CoPt3 in I4/mmm by WC → DOS near EF (about ±0.2 eV) 1.310 states/eV per atom, Fermi-surface average of vF 3.073 10⁵ m/s, spin polarization ratio near the Fermi energy -24.54 %, maximum atom-resolved spin moment 1.952 Bohr magnetons [experiment: CoPt3 (Pm-3m): ordered moment = 1.64 μB (for Co, polarized neutron diffraction)]
(11-20) Rh2CoAl surface in P3m1, d_slab = 6.7 Å by hybrid DFT (HSE06) → DOS near EF (about ±0.2 eV) 0.395 states/eV per atom, spin polarization ratio near the Fermi energy 1.28 %, maximum atom-resolved spin moment 2.181 Bohr magnetons
(10-10) Mg3PdAl3Ge2 surface in P-62m, d_slab = 17.5 Å by r2SCAN+rVV10 → DOS near EF (about ±0.2 eV) 0.266 states/eV per atom
AgP2VS6 in P2/c, atomically thin sheet, 2L by rVV10 (remark: not the ground state) → DOS near EF (about ±0.2 eV) 0.226 states/eV per atom, spin polarization ratio near the Fermi energy 90.96 %, maximum atom-resolved spin moment 1.713 Bohr magnetons
WRhPt in I4mm, (110) surface, 7.8 Å film by DFT (r2SCAN) → DOS near EF (about ±0.2 eV) 0.893 states/eV per atom
(100) CeIr2Sn2 surface in P4/nmm, d_slab = 8.8 Å by DFT (r2SCAN) → DOS near EF (about ±0.2 eV) 0.891 states/eV per atom, maximum atom-resolved spin moment 0.020 Bohr magnetons
(11-20) Hf2GaN surface in R-3m, d_slab = 6.4 Å by BLYP → DOS near EF (about ±0.2 eV) 0.559 states/eV per atom
MnGeTe3 in R-3, sheet, 1 layer by DFT (r2SCAN) → DOS near EF (about ±0.2 eV) 0.506 states/eV per atom, spin polarization ratio near the Fermi energy 99.67 %, maximum atom-resolved spin moment 4.233 Bohr magnetons
(0001) Ca3Sn surface in P6_3/m, d_slab = 11.0 Å by hybrid DFT (HSE06) → DOS near EF (about ±0.2 eV) 0.611 states/eV per atom
(101) U2N2Te surface in I4/mmm, d_slab = 3.7 Å by DFT (r2SCAN) → DOS near EF (about ±0.2 eV) 0.472 states/eV per atom, spin polarization ratio near the Fermi energy 100 %, maximum atom-resolved spin moment 1.964 Bohr magnetons
Zr3InC in C2/m by hybrid DFT (HSE06) → DOS near EF (about ±0.2 eV) 0.308 states/eV per atom
VMoSi, (10-10) film, about 12 Å thick (on the ordered crystal's own axes), with Zr for the outermost V by DFT (r2SCAN) → DOS near EF (about ±0.2 eV) 0.606 states/eV per atom
(100) TaW4Mo4 surface in I4/mmm, d_slab = 14.2 Å by r2SCAN+SOC → DOS near EF (about ±0.2 eV) 0.754 states/eV per atom
(010) Sc2Ru3Al surface in Cmmm, d_slab = 13.1 Å by vdW-DF3-opt2 → DOS near EF (about ±0.2 eV) 0.928 states/eV per atom
Pt5Cu2Ga in Pbam, (100) surface, 5.4 Å film by r2SCAN+SOC → DOS near EF (about ±0.2 eV) 0.897 states/eV per atom
(100) BaCaSb surface in P4/nmm, d_slab = 7.4 Å by DFT (LDA) → DOS near EF (about ±0.2 eV) 1.215 states/eV per atom
(100) TaIr8 surface in I4/mmm, d_slab = 8.2 Å by DFT-PBEsol → DOS near EF (about ±0.2 eV) 1.208 states/eV per atom
TiNb in P4/mmm by DFT (r2SCAN) → DOS near EF (about ±0.2 eV) 1.405 states/eV per atom, Fermi-surface average of vF 4.273 10⁵ m/s
Ag3Cu2 in R-3m, (10-11) surface, 12.0 Å film by r2SCAN+D4 → DOS near EF (about ±0.2 eV) 0.285 states/eV per atom
RuNiSi, film, in (001) orientation,, film thickness ~10 Å, plane indexed on the ordered lattice, Ir replacing the outermost Ni atoms by DFT (r2SCAN) → DOS near EF (about ±0.2 eV) 0.835 states/eV per atom
(001) RhBi2 surface in P2_1/c, d_slab = 12.3 Å by hybrid DFT (HSE06) → DOS near EF (about ±0.2 eV) 0.385 states/eV per atom
Sc2IrO6 in P42/mnm, (001) surface, 4.7 Å film by hybrid DFT (HSE06) → DOS near EF (about ±0.2 eV) 0.242 states/eV per atom
(0001) Au3Al2 surface in R-3m, d_slab = 10.3 Å by DFT (LDA) → DOS near EF (about ±0.2 eV) 0.307 states/eV per atom
(10-10) Y3Au2Ag3 surface in P-62m, d_slab = 12.8 Å by DFT-PBEsol → DOS near EF (about ±0.2 eV) 0.800 states/eV per atom